First-principles data

[PET-OMat-S (machine-learned potential)] PtCoNi2 (R3m): bulk modulus = 206 GPa
[PET-OMat-S (machine-learned potential)] GaAl2N2P (P21): formation energy = -0.8 eV/atom
[DFT-r2SCAN] Lu1 Nb1 O4 (#13): elastic Debye temperature = 436.0 K
[DFT-PBEsol] LaSn2TaO6 (C2/m): electron effective mass = 0.41 m_e
[PET-OMat-S+D3(BJ) (machine-learned potential)] orthorhombic SrZrO3 (#62), -0.75% uniaxial strain along [010]: volume = 14 Å³/atom [expt.: unstrained SrZrO3 (Pnma): volume 13.79 Å³/atom (diffraction)]
[DFT-PBE] Ga1 In3 N4 (#8), +1.2% biaxial strain in the (001) plane: volume = 15 Å³/atom
[DFT-PBE] Ba2 Mn1 O6 V1 (#25) (remark: doubtful: it includes the strain energy of another functional's geometry): formation energy = -2.6 eV/atom
[HSE06@PBE] CsRbCl8 (Pc): calculated band gap = 3.9 eV